First-principles data

rhombohedral LuSc2AlN4 (R3m) by GGA-PBEsol -> Hill-averaged shear modulus G_H 145.8 GPa, polycrystalline Young's modulus (Hill) 355.7 GPa, stiffness matrix element C11 414.1 GPa, stiffness matrix element C12 122.3 GPa, stiffness matrix element C13 96.56 GPa, stiffness matrix element C33 447.5 GPa
cubic Cs3NaS (Pm-3m) by SOGGA -> Hill-averaged shear modulus G_H 4.41 GPa, polycrystalline Young's modulus (Hill) 11.24 GPa, stiffness matrix element C11 20.74 GPa, stiffness matrix element C12 2.07 GPa, stiffness matrix element C44 2.53 GPa
SrSnSSe (Pmm2) by PET-OMAD-S (machine-learned potential) -> Hill-averaged shear modulus G_H 17.39 GPa, polycrystalline Young's modulus (Hill) 46.18 GPa, Poisson's ratio (Hill) 0.328, polycrystalline P-wave velocity 3.746 km s⁻¹, polycrystalline transverse sound velocity 1.897 km s⁻¹, θ_D from the mean sound velocity 210.4 K
monoclinic Ta2VGeSi5 (C2) by PET-OMat-S (machine-learned potential) -> Hill-averaged shear modulus G_H 123.4 GPa, polycrystalline Young's modulus (Hill) 299.2 GPa, Poisson's ratio (Hill) 0.212, polycrystalline P-wave velocity 6.492 km s⁻¹, polycrystalline transverse sound velocity 3.925 km s⁻¹, θ_D from the mean sound velocity 530.8 K
orthorhombic Al5NP3As (Imm2) by GFN1-xTB (tight binding) -> Hill-averaged shear modulus G_H 33.52 GPa, polycrystalline Young's modulus (Hill) 87.00 GPa, Poisson's ratio (Hill) 0.298, hardness (Vickers, empirical estimate) 5.061 GPa, polycrystalline P-wave velocity 6.565 km s⁻¹, polycrystalline transverse sound velocity 3.522 km s⁻¹
Mg2Zn2SeTe3 (Cm) by MACE-MPA-0 (machine-learned potential) -> Hill-averaged shear modulus G_H 16.96 GPa, polycrystalline Young's modulus (Hill) 44.85 GPa, Poisson's ratio (Hill) 0.322, polycrystalline P-wave velocity 3.838 km s⁻¹, polycrystalline transverse sound velocity 1.967 km s⁻¹, θ_D from the mean sound velocity 210.3 K
triclinic In2AlGaS6 (P1) by r²SCAN -> Hill-averaged shear modulus G_H 18.21 GPa, polycrystalline Young's modulus (Hill) 45.90 GPa, Poisson's ratio (Hill) 0.260, polycrystalline P-wave velocity 3.971 km s⁻¹, polycrystalline transverse sound velocity 2.260 km s⁻¹
NbRuP (F-43m) by DFT-LDA -> Hill-averaged shear modulus G_H 76.35 GPa, polycrystalline Young's modulus (Hill) 205.9 GPa, stiffness matrix element C11 300.7 GPa, stiffness matrix element C12 189.1 GPa, stiffness matrix element C44 94.21 GPa, Poisson's ratio (Hill) 0.348
β-ZrSi by PET-OMAD-S (machine-learned potential) -> Hill-averaged shear modulus G_H 87.59 GPa, polycrystalline Young's modulus (Hill) 215.5 GPa, Poisson's ratio (Hill) 0.231, polycrystalline P-wave velocity 6.606 km s⁻¹, polycrystalline transverse sound velocity 3.909 km s⁻¹, θ_D from the mean sound velocity 498.6 K
trigonal CdGa2SiO6 (P-3m1) by rVV10 -> Hill-averaged shear modulus G_H 30.14 GPa, polycrystalline Young's modulus (Hill) 80.47 GPa, stiffness matrix element C11 197.9 GPa, stiffness matrix element C12 130.5 GPa, stiffness matrix element C13 39.07 GPa, stiffness matrix element C33 71.03 GPa
orthorhombic La2AgSi (Pmmm) by MACE-MPA-0 (machine-learned potential) (remark: doubtful: it relaxed to a cell whose proportions differ from the given one's by over 8%) -> Hill-averaged shear modulus G_H 11.12 GPa, polycrystalline Young's modulus (Hill) 31.10 GPa, stiffness matrix element C11 58.88 GPa, stiffness matrix element C12 52.18 GPa, stiffness matrix element C13 45.43 GPa, stiffness matrix element C33 56.24 GPa
tetragonal Hf3NbRu2 (I-4m2) by MACE-MPA-0 (machine-learned potential) -> Hill-averaged shear modulus G_H 56.23 GPa, polycrystalline Young's modulus (Hill) 151.4 GPa, maximum phonon frequency at Γ (simulation cell) 183.8 1/cm, formation energy referenced to the P4/mmm phases of Hf2Ru and Nb2Ru 27.34 meV/atom, Poisson's ratio (Hill) 0.346, polycrystalline P-wave velocity 4.350 km s⁻¹
orthorhombic RbKNa2SeS (Imm2) by SevenNet-0 (machine-learned potential) -> Hill-averaged shear modulus G_H 9.64 GPa, polycrystalline Young's modulus (Hill) 24.82 GPa, maximum phonon frequency at Γ (simulation cell) 195.7 1/cm, formation energy referenced to the P4mm phases of RbKNa2Se2 and RbKNa2S2 3.002 meV/atom, Poisson's ratio (Hill) 0.287, polycrystalline P-wave velocity 3.494 km s⁻¹
hexagonal Rb2Ag2SeTe (P-6m2) by GGA-PBEsol -> Hill-averaged shear modulus G_H 15.58 GPa, polycrystalline Young's modulus (Hill) 39.63 GPa, stiffness matrix element C11 74.38 GPa, stiffness matrix element C12 37.98 GPa, stiffness matrix element C13 11.82 GPa, stiffness matrix element C33 29.48 GPa
Mg2CuInSe4 (Cm) by GGA-PBEsol -> Hill-averaged shear modulus G_H 16.64 GPa, polycrystalline Young's modulus (Hill) 45.16 GPa, Poisson's ratio (Hill) 0.357, polycrystalline P-wave velocity 4.082 km s⁻¹, polycrystalline transverse sound velocity 1.925 km s⁻¹, θ_D from the mean sound velocity 220.3 K
orthorhombic GaAlPSb (Pmm2) by DFT-LDA -> Hill-averaged shear modulus G_H 38.49 GPa, polycrystalline Young's modulus (Hill) 97.75 GPa, Poisson's ratio (Hill) 0.270, hardness (Vickers, empirical estimate) 5.813 GPa, polycrystalline P-wave velocity 5.296 km s⁻¹
Zn2Cd2SSe2Te (P1) by Stillinger-Weber (force field) -> Hill-averaged shear modulus G_H 31.60 GPa, polycrystalline Young's modulus (Hill) 81.25 GPa, maximum phonon frequency at Γ (simulation cell) 414.8 1/cm, formation energy referenced to the I-4 phases of Zn4SSe2Te and Cd4SSe2Te 8.955 meV/atom, Poisson's ratio (Hill) 0.286, polycrystalline P-wave velocity 4.413 km s⁻¹
TaVSi2 (P2/m) by PET-OMAD-S (machine-learned potential) -> Hill-averaged shear modulus G_H 59.16 GPa, polycrystalline Young's modulus (Hill) 159.3 GPa, Poisson's ratio (Hill) 0.346, polycrystalline P-wave velocity 5.438 km s⁻¹, polycrystalline transverse sound velocity 2.640 km s⁻¹, θ_D from the mean sound velocity 365.7 K
orthorhombic InGa2As3 (Imm2) by GGA-PBEsol -> Hill-averaged shear modulus G_H 35.89 GPa, polycrystalline Young's modulus (Hill) 90.59 GPa, Poisson's ratio (Hill) 0.262, hardness (Vickers, empirical estimate) 5.419 GPa, polycrystalline P-wave velocity 4.528 km s⁻¹, polycrystalline transverse sound velocity 2.571 km s⁻¹
orthorhombic Fe6Co3Ni (Amm2) by EAM (force field) -> Hill-averaged shear modulus G_H 65.03 GPa, polycrystalline Young's modulus (Hill) 173.4 GPa, maximum phonon frequency at Γ (simulation cell) 322.6 1/cm, Poisson's ratio (Hill) 0.333, polycrystalline P-wave velocity 5.606 km s⁻¹, polycrystalline transverse sound velocity 2.805 km s⁻¹
rhombohedral La2RhSe (R-3m) by MACE-MPA-0 (machine-learned potential) -> Hill-averaged shear modulus G_H 20.38 GPa, polycrystalline Young's modulus (Hill) 54.77 GPa, stiffness matrix element C11 82.50 GPa, stiffness matrix element C12 44.41 GPa, stiffness matrix element C13 44.53 GPa, stiffness matrix element C33 94.78 GPa
La3C2 (P-3m1) by MACE-MPA-0 (machine-learned potential) -> Hill-averaged shear modulus G_H 14.29 GPa, polycrystalline Young's modulus (Hill) 38.64 GPa, stiffness matrix element C11 89.75 GPa, stiffness matrix element C12 40.28 GPa, stiffness matrix element C13 17.91 GPa, stiffness matrix element C33 69.08 GPa
monoclinic TiV (P21/m) by PET-OMat-S (machine-learned potential) -> Hill-averaged shear modulus G_H 26.02 GPa, polycrystalline Young's modulus (Hill) 73.04 GPa, Poisson's ratio (Hill) 0.403, polycrystalline P-wave velocity 5.475 km s⁻¹, polycrystalline transverse sound velocity 2.203 km s⁻¹, θ_D from the mean sound velocity 299.2 K [observed: TiV (alloy, Im-3m): Debye temperature 262 K (calorimetric, low-temperature specific heat)]
tetragonal Sc2As (P4/nmm) by MACE-MPA-0 (machine-learned potential) -> Hill-averaged shear modulus G_H 51.03 GPa, polycrystalline Young's modulus (Hill) 127.5 GPa, stiffness matrix element C11 134.0 GPa, stiffness matrix element C12 64.93 GPa, stiffness matrix element C13 45.44 GPa, stiffness matrix element C33 185.8 GPa
rhombohedral SnGe3Si6 (R3m) by GFN1-xTB (tight binding) -> Hill-averaged shear modulus G_H 30.62 GPa, polycrystalline Young's modulus (Hill) 80.74 GPa, stiffness matrix element C11 112.6 GPa, stiffness matrix element C12 59.27 GPa, stiffness matrix element C13 45.45 GPa, stiffness matrix element C33 143.1 GPa
tetragonal BeAg2SiSe4 (I-4) by PET-OMat-S (machine-learned potential) -> Hill-averaged shear modulus G_H 19.93 GPa, polycrystalline Young's modulus (Hill) 53.44 GPa, stiffness matrix element C11 80.69 GPa, stiffness matrix element C12 48.40 GPa, stiffness matrix element C13 45.83 GPa, stiffness matrix element C33 66.00 GPa
C3GeSi6 (R3m) by GFN1-xTB (tight binding) -> Hill-averaged shear modulus G_H 59.89 GPa, polycrystalline Young's modulus (Hill) 153.7 GPa, stiffness matrix element C11 186.1 GPa, stiffness matrix element C12 63.84 GPa, stiffness matrix element C13 76.97 GPa, stiffness matrix element C33 275.1 GPa
monoclinic Rb3Cr3Se5S (Cm) by MACE-MPA-0 (machine-learned potential) -> Hill-averaged shear modulus G_H 24.58 GPa, polycrystalline Young's modulus (Hill) 62.29 GPa, maximum phonon frequency at Γ (simulation cell) 258.5 1/cm, formation energy referenced to the R3m phases of RbCrSe2 and RbCrS2 3.346 meV/atom, Poisson's ratio (Hill) 0.267, polycrystalline P-wave velocity 4.054 km s⁻¹
monoclinic FeAsS (P21/c), at p = 1.5 GPa by PET-OMAD-S (machine-learned potential) -> Hill-averaged shear modulus G_H 113.3 GPa, polycrystalline Young's modulus (Hill) 273.2 GPa, Poisson's ratio (Hill) 0.206, polycrystalline P-wave velocity 6.837 km s⁻¹, polycrystalline transverse sound velocity 4.160 km s⁻¹, θ_D from the mean sound velocity 570.8 K
chalcopyrite CdGeP2 by r²SCAN -> Hill-averaged shear modulus G_H 39.22 GPa, polycrystalline Young's modulus (Hill) 100.1 GPa, stiffness matrix element C11 113.4 GPa, stiffness matrix element C12 53.97 GPa, stiffness matrix element C13 58.58 GPa, stiffness matrix element C33 100.6 GPa
monoclinic YTeH (C2/m) by rVV10 -> Hill-averaged shear modulus G_H 5.45 GPa, polycrystalline Young's modulus (Hill) 13.81 GPa, Poisson's ratio (Hill) 0.268
hexagonal MgPd2Ga (P63/mmc) by MACE-MPA-0 (machine-learned potential) -> Hill-averaged shear modulus G_H 31.32 GPa, polycrystalline Young's modulus (Hill) 84.07 GPa, stiffness matrix element C11 151.8 GPa, stiffness matrix element C12 74.87 GPa, stiffness matrix element C13 67.78 GPa, stiffness matrix element C33 98.88 GPa